Calculated properties

scandium indium aluminum nitride Sc2InAl2N5 (space group R-3m, #166), substitutional Ga on the Al site (GaAl), 1 in 8 / PBE / unit-cell edge length a 3.112 Å / c-axis lattice parameter 38.14 Å / mean dopant-site bond length (CN = 6) 2.158 Å / change in average atomic volume 0.626 %
cesium zinc selenide Cs6ZnSe4 (space group P6_3mc, #186) / PBEsol / effective mass of electrons 0.27 m₀
MgZnCl4 (space group C2/m), sheet, 2 layers / LDA (remark: doubtful) / directional harmonic mean hole mass ⟨1/m_h*⟩⁻¹ 0.997 m₀
Co2Cu intermetallic (space group I4/mmm, #139), (110) facet, 5.4 Å film / PET-OMat-S (machine-learned potential) / surface energy per unit area 2.20 J/m2
palladium sulfide PdS2 (space group Pbca, #61), (010) facet, 8.4 Å film / WC / work function Φ 4.94 eV
B4N3P (space group R-3m), sheet, 1 layer / r²SCAN (remark: doubtful) / ionization potential (IP) 6.04 eV
tantalum lead selenide TaPbSe2 (space group P-6m2, #187) / PET-OMat-S (machine-learned potential) / atomic volume 24.9 Å3/atom [experiment: volume 23.96 Å³/atom (diffraction)]
(100) δ-NbNi3 surface, 4.2 Å film / PET-OMat-S (machine-learned potential) / surface energy per unit area 2.17 J/m2
Li2CaSiO4 (space group I-42m, #121), neutral Ca on the Li site (CaLi), 32-atom cell, from the pure elements / r²SCAN / ΔE_f 3.61 eV
(11-20) In3As2Sb surface (space group P3m1, #156), 8.8 Å film / HSE06 / calculated minimum direct band gap 1.396 eV
lithium tantalum niobium oxide Li2TaNbO6 (space group C2, #5) / PBE / directional harmonic mean hole mass ⟨1/m_h*⟩⁻¹ 1.594 m₀
GeSiO4 (space group C2221), (110) surface, 5.0 Å film / PBEsol / ionization potential (IP) 8.46 eV
KRb3NiHgO4 (space group Amm2, #38) / PBE / net magnetic moment μ 0.20 μ_B/atom
Ti2C (space group R-3m), (11-20) surface, 4.6 Å film / PBEsol / density of states within about 0.2 eV of the Fermi energy 1.206 states/eV per atom
SnGeTe2 (space group Pm, #6) / PBEsol / enthalpy of mixing ΔH_mix from the R3m end members GeTe and SnTe 27.57 meV/atom
Sr5Si2Se (space group P4/mmm, #123) / PET-MAD-S 1.6 (machine-learned potential) / enthalpy of formation -0.72 eV per atom
strontium copper oxide Sr2CuO4 (space group I4/mmm, #139), (001) facet, 6.0 Å film / MACE-MPA-0 (machine-learned potential) / surface energy per unit area 0.52 J/m2
hexagonal WN (space group P-6m2, #187), neutral C interstitial (C_i), 36-atom cell, W-rich / r²SCAN / ΔE_f 2.63 eV
yttrium titanium aluminum oxide YTiAl2O6 (space group R3, #146), substitutional Pb on the Al site (PbAl) (site 1 of 2), 25% Pb / r²SCAN / change in average atomic volume 9.949 %
AgAlSeTe (space group C2) / HSE06 / calculated band gap E_g 1.99 eV
Cr2CGe MAX phase, neutral O interstitial (O_i), 32-atom cell, from the pure elements / PBEsol / ΔE_f -0.20 eV
In2GaAlAsP3 (space group Cm, #8) / PET-OMAD-S (machine-learned potential) / aggregate shear-wave velocity V_S 2.753 km s⁻¹ / Debye temperature from elastic constants 320.0 K
Al2CS (space group P3m1, #156), substitutional Sn on the Al site (SnAl) (4-fold site), 1 in 18 / PBEsol (remark: doubtful: the moment doesn't fit the electron count, so bands are partly filled on this k-mesh) / total magnetic moment per cell 0.578 μ_B / maximum local spin moment 0.084 μ_B
PbSiO3 (space group Cm, #8) / PBE+D3 (remark: doubtful: it includes the strain energy of another functional's geometry) / enthalpy of formation -1.84 eV per atom [experiment: PbSiO3 (α): formation enthalpy -1147.1 kJ/mol (298 K)]
zirconium tantalum carbide ZrTaC2 (space group R-3m, #166), neutral Ta vacancy (VTa), 28-atom cell, from the pure elements / PET-OMAD-S (machine-learned potential) / ΔE_f 6.88 eV
(010) Ge2SiN4 surface (space group P2_1/m, #11), 4.6 Å film / HSE06@PBE / ionization potential (IP) 6.84 eV
fluorite-type SrCl2, substitutional Ca on the Sr site (CaSr), 1 in 16 / HSE06 / calculated largest energy gap near the Fermi level 6.692 eV / calculated occupied-unoccupied gap 6.692 eV [experiment: undoped SrCl2 (Fm-3m): band gap 7.5 eV (Cl K and L2)]
GaSbSe2Te (space group R3m, #160) / LDA (remark: doubtful: it includes the strain energy of another functional's geometry) / enthalpy of formation -0.22 eV per atom
IrO2 (space group P42/mnm), (001) surface, 4.8 Å film / rVV10 (remark: doubtful: it includes the strain energy of another functional's geometry) / surface energy per unit area 2.80 J/m2
SnGe2Si3N8 (space group Pm, #6), neutral Ge vacancy (VGe) (site 2 of 2), 28-atom cell / PBEsol (remark: doubtful: the moment doesn't fit the electron count, so bands are partly filled on this k-mesh) / total magnetic moment per cell 2.559 μ_B / maximum local spin moment 0.572 μ_B
titanium platinum silicide TiPtSi2 (space group Pmn2_1, #31) / RPBE+SOC / density of states within about 0.2 eV of the Fermi energy 0.429 states/eV per atom
Ti2Ga intermetallic (space group P6_3/mmc, #194), (10-10) facet, 7.8 Å film / PBEsol / density of states within about 0.2 eV of the Fermi energy 1.619 states/eV per atom